First-principles data

HSE06 run on CdZr3C2 in P63/mmc finished: calculated bandgap = 0.00 eV
r2SCAN run on titanium molybdenum germanide (Ti2MoGe6) in No. 21, +1% biaxial strain in the (001) plane, other dimensions held finished: calculated bandgap = 0.00 eV
LDA run on orthorhombic cesium lead tribromide, -2.4% uniaxial strain along [010] finished: calculated bandgap = 2.79 eV
HSE06 run on gold indium antimonide (AuInSb) in No. 107 finished: calculated bandgap = 0.00 eV
LDA run on Al5As4In2P3 in No. 160, at 2 GPa finished: calculated bandgap = 0.69 eV
PBEsol run on intermetallic Ti2RuNi2Pt5 in No. 123, on the lattice of Ti2RuNi2Al5 finished: calculated bandgap = 0.00 eV
HSE06 run on NiAs-type IrSn in No. 194, -0.75% biaxial strain in the (11-20) plane finished: calculated bandgap = 0.00 eV
HSE06 run on Al7As3N2P2 in No. 8 finished: calculated bandgap = 1.57 eV
HSEsol run on copper cadmium oxide (Cu2CdO4) in No. 88 finished: calculated bandgap = 1.61 eV
rVV10 run on L12 Pd3Sc finished: calculated bandgap = 0.00 eV
SCAN+rVV10 run on intermetallic Nb2Co in No. 164, on the lattice of Nb2Ru finished: calculated bandgap = 0.00 eV
HSE06 run on AlAs3Ga5P3 in No. 156 finished: calculated bandgap = 1.84 eV
WC run on Al4AsBi6In3 in No. 160, on the lattice of In3Al4AsSb6 finished: calculated bandgap = 0.00 eV
evGW@r²SCAN run on MoO3 in Cmcm finished: calculated bandgap = 1.00 eV [experiment: MoO3 (orthorhombic alpha-MoO3, Pnma): band gap 3.2 eV]
r²SCAN+SOC run on Se3Sn4Ta4Te in No. 107, +1% biaxial strain in the (001) plane finished: calculated bandgap = 0.00 eV
HSEsol+SOC run on lithium magnesium oxide (Li3MgO) in No. 221 finished: calculated bandgap = 0.00 eV
HSE06 run on Pt5Au in P4/mmm finished: calculated bandgap = 0.00 eV
r²SCAN+rVV10 run on CrNbTaTiW4 in No. 166, R-3m order with 100% unlike pairs finished: calculated bandgap = 0.00 eV
GLLB-SC run on Pb3STe2 in No. 71, +1.5% biaxial strain in the (010) plane finished: calculated bandgap = 1.21 eV
HSE06+D3(BJ) run on AuPS2 in No. 6 finished: calculated bandgap = 1.49 eV
HSE06 run on CrSi2 (chromium disilicide) in No. 70, +2.25% shear strain between [010] and [100] (remark: doubtful) finished: calculated bandgap = 0.70 eV [experiment: unstrained CrSi2 (hexagonal C40, P6222): band gap 0.4 eV (quoted from earlier experiments)]
HSE12s run on SbS3 in P-1 finished: calculated bandgap = 1.36 eV
PBEsol run on Ge3Si in P21/m, -2% biaxial strain in the (001) plane finished: calculated bandgap = 0.00 eV
HSE06 run on BN in Fmm2, +1.5% shear strain between [100] and [010] finished: calculated bandgap = 4.62 eV [experiment: unstrained BN (phase not stated): band gap 6.0 eV (indirect)]
LDA run on silver tin selenide (Ag4Sn3Se8) in No. 166, -2.4% biaxial strain in the (11-20) plane finished: calculated bandgap = 0.00 eV
LDA run on Pb4S2Se3Sn in No. 166 (remark: doubtful: the gap is so narrow that the bands may be crossed or inverted) finished: calculated bandgap = 0.03 eV
LDA run on intermetallic TiTaW3 in No. 42 finished: calculated bandgap = 0.00 eV
r2SCAN run on cobalt palladium nickel silicide (CoPdNi2Si4) in No. 6 finished: calculated bandgap = 0.00 eV
RS-DDH run on Ca3WO6 (tricalcium tungstate) in No. 14, at 4.5 GPa finished: calculated bandgap = 5.36 eV [experiment: Ca3WO6 (P21/c) at ambient pressure: band gap 3.6 eV (powder, diffuse reflectance)]
MS1 run on magnesium scandium nitride (MgSc2N) in No. 194, -1.5% biaxial strain in the (0001) plane finished: calculated bandgap = 0.00 eV
r2SCAN run on yttrium iron carbide (Y2FeC2) in No. 12, -3% biaxial strain in the (001) plane finished: calculated bandgap = 0.00 eV
OFR2 run on intermetallic Ta4PtCu3Al4 in No. 38, at 10 GPa finished: calculated bandgap = 0.00 eV